{"compound": "Pb₃Ga₂O₆", "space_group": "I4/mmm, No. 139", "method": "r²SCAN", "frequency of the lowest Γ-point optical mode (negative values denote imaginary frequencies) [1/cm]": -89.35}
{"compound": "AlSb", "space_group": "F-43m", "system": "+2% uniaxial strain along [110], other dimensions held", "method": "PBEsol+D3(BJ)", "theoretical smallest direct gap [eV]": 1.503, "expt.": "unstrained AlSb (F-43m): smallest direct gap 2.3 eV (300 K)"}
{"compound": "Ca₂HfSnO₆", "space_group": "C2/m, No. 12", "method": "LDA", "formation enthalpy [eV per atom]": -3.3}
{"compound": "ScWN₃", "space_group": "P2₁/m, No. 11", "method": "PBEsol", "average volume per atom [A^3/atom]": 14}
{"compound": "KY₂NbO₆", "space_group": "C2/m, No. 12", "system": "at the lattice parameters of KLa₂NbO₆", "method": "HSE06", "theoretical smallest direct gap [eV]": 5.317}
{"compound": "ZnInAlS4", "space_group": "I-4", "method": "PBEsol", "C13 [GPa]": 34.44, "C33 [GPa]": 59.92, "C44 [GPa]": 35.16, "Poisson's ratio (Hill)": 0.263, "longitudinal acoustic velocity (polycrystalline average) [km/s]": 4.507, "shear sound speed (polycrystalline) [km/s]": 2.557}
{"compound": "Sc₂CuAl₃", "space_group": "Cm, No. 8", "method": "rev-vdW-DF2", "average volume per atom [A^3/atom]": 18}
{"compound": "Ti₄PtLi", "space_group": "P4/mmm, No. 123", "system": "ε_biax = -2.4% in the (110) plane", "method": "r2SCAN+SOC", "average volume per atom [A^3/atom]": 16}
{"compound": "Mg₂TaO₃", "space_group": "C2/m, No. 12", "method": "HSE06", "average volume per atom [A^3/atom]": 10}
{"compound": "CaBr₃", "space_group": "P1̄, No. 2", "method": "TASK", "theoretical smallest direct gap [eV]": 2.652}
{"compound": "ScGaAl₂N₄", "space_group": "Pmm2, No. 25", "method": "PET-OMat-S (machine-learned potential)", "frequency of the lowest Γ-point optical mode (negative values denote imaginary frequencies) [1/cm]": 151.6}
{"compound": "SnPSe", "space_group": "Immm, No. 71", "method": "optPBE-vdW", "average volume per atom [A^3/atom]": 30}
{"compound": "KRbLaYS₄", "space_group": "P2/m, No. 10", "method": "r2SCAN+rVV10", "average volume per atom [A^3/atom]": 28}
{"compound": "BaLaMnO₄", "space_group": "I4mm, No. 107", "method": "PBEsol", "shear sound speed (polycrystalline) [km/s]": 2.865, "Debye characteristic temperature from elastic data [K]": 396.8}
{"compound": "TiV2Co6Sn3", "space_group": "Immm", "system": "at 16 GPa", "method": "r²SCAN", "average volume per atom [A^3/atom]": 13}
{"compound": "TaNb₃AsBi₃", "space_group": "Pmm2, No. 25", "system": "uniaxial strain ε = +1.2% along [010]", "method": "HISS", "average volume per atom [A^3/atom]": 21}
{"compound": "Co₂WSi₃", "space_group": "P4̄m2, No. 115", "method": "PBEsol+DMFT", "theoretical band-gap energy [eV]": 0.2}
{"compound": "Y₂LiSn", "space_group": "P4/mmm, No. 123", "method": "r²SCAN", "average volume per atom [A^3/atom]": 26}
{"compound": "Ga₇P₃As₂Sb₂", "space_group": "R3m, No. 160", "system": "+3.6% shear, axes [112̄0] and [0001]", "method": "r²SCAN", "frequency of the lowest Γ-point optical mode (negative values denote imaginary frequencies) [1/cm]": 32.82}
{"compound": "Ga₂Al₂N₃Sb", "space_group": "Cm, No. 8", "method": "PBEsol", "bulk modulus [GPa]": 80}
{"compound": "Fr2NaBiH2F4", "space_group": "I4/mmm", "method": "HSE06", "Debye characteristic temperature from elastic data [K]": 184.7}
{"compound": "BeAu2SiTe4", "space_group": "I-4", "method": "WC", "remark": "doubtful: the gap is so narrow that the bands may be crossed or inverted", "theoretical smallest direct gap [eV]": 0.125}
{"compound": "Cd5S4Se", "space_group": "R3m", "method": "Stillinger-Weber (force field)", "average volume per atom [A^3/atom]": 25}
{"compound": "anhydrite (CaSO4)", "space_group": "Cmcm", "system": "+1.6% uniaxial strain along [100], other dimensions held", "method": "rVV10", "theoretical band-gap energy [eV]": 5.9}
{"compound": "Be₆S₅O", "space_group": "P31m, No. 157", "system": "ε_biax = +0.8% in the (0001) plane", "method": "mBEEF", "average volume per atom [A^3/atom]": 13}
{"compound": "RbGaTe₂", "space_group": "I4/mcm, No. 140", "method": "HSE06", "average volume per atom [A^3/atom]": 35}
{"compound": "Rb₄SnPbAs₄", "space_group": "I222, No. 23", "method": "HSE06", "theoretical band-gap energy [eV]": 1.2}
{"compound": "NaBaSeF", "space_group": "P4/nmm", "method": "PBEsol", "formation enthalpy [eV per atom]": -2.4}
{"compound": "NiAs-type palladium monotelluride", "system": "ε_biax = -2.4% in the (101̄0) plane", "method": "PBEsol", "frequency of the lowest Γ-point optical mode (negative values denote imaginary frequencies) [1/cm]": 58.76, "total EPC strength λ": 0.618, "electron mean free path at room temperature [nm]": 5.549, "expt.": "unstrained PdTe (P63/mmc): electron–phonon coupling constant 0.7 (polycrystal, by McMillan's formula, McMillan formula from Tc and a Debye temperature of 200 K)"}
{"compound": "In4C2SSe", "space_group": "I-4", "method": "PBEsol", "remark": "without LO-TO splitting", "highest Γ-point phonon frequency [1/cm]": 617}
{"compound": "titanium monosulfide", "space_group": "P6̄m2, No. 187", "method": "mBEEF", "density of states N(E) averaged over approximately E_F ± 0.4 eV [states/eV per atom]": 0.272}
{"compound": "BaMgBiF", "space_group": "P4/nmm", "system": "-2% biaxial strain in the (001) plane", "method": "r²SCAN", "unit cell dimension a [Å]": 4.573, "unit-cell parameter c [Å]": 10.13, "calculated density [g/cc]": 6.106, "average nearest-neighbor distance [Å]": 2.803, "minimum distance from F to its nearest neighbors [Å]": 2.677, "distance from fluorine to the furthest atom in its first coordination sphere [Å]": 2.677, "expt.": "unstrained BaMgBiF (LaOAgS-type (1111) tetragonal, P4/nmm): a = 4.636, c = 9.86 Å (293 K, powder XRD)"}